| Crystal | Space group | Case | Functional | Volume per atom [A^3/atom] | lab value |
|---|---|---|---|---|---|
| Ta<sub>2</sub>Se<sub>5</sub> | Cmmm | - | r2SCAN | 28.4 | - |
| Ga<sub>4</sub>As<sub>3</sub>Bi | P-4m2 | - | GFN1-xTB (tight binding) | 27.1 | - |
| ordered Mg<sub>0.25</sub>Zn<sub>0.75</sub>O | Cm | +3% uniaxial deformation along [001] | PW91 | 12.4 | - |
| tetragonal BeSO<sub>4</sub> | - | under 6 GPa pressure | PBE | 10.6 | BeSO4 (I-4) at ambient pressure: volume = 11.59 Å³/atom (diffraction) |
| B2NP | Cm | - | LDA | 9.4 | - |
| ReMo2WS8 | P-6m2, hexagonal | - | PBE+D3(BJ) | 17.2 | - |
| Mg3ZnO4 | Pm-3m | at 5 GPa | r2SCAN | 9.2 | - |
| Ba<sub>2</sub>TiVS<sub>6</sub> | P-3m1 | biaxial ε<sub>∥</sub> = +2.25%, (0001) plane | PET-OMat-S (machine-learned potential) | 23.6 | - |
| FeSbO<sub>4</sub> | F222 | biaxial ε<sub>∥</sub> = +0.8%, (100) plane | r2SCAN | 12.5 | - |
| PNiSe<sub>3</sub> | C2/m | under 4.5 GPa pressure | r2SCAN+rVV10 | 18.8 | - |
| A15 Ti<sub>3</sub>Ir | - | - | r2SCAN | 15.6 | volume = 15.71 Å³/atom (diffraction) |
| β-Ti<sub>3</sub>Au | - | biaxial ε<sub>∥</sub> = +2%, (001) plane | PBEsol | 16.4 | unstrained Ti3Au (Pm-3n): volume = 16.54 Å³/atom (diffraction) |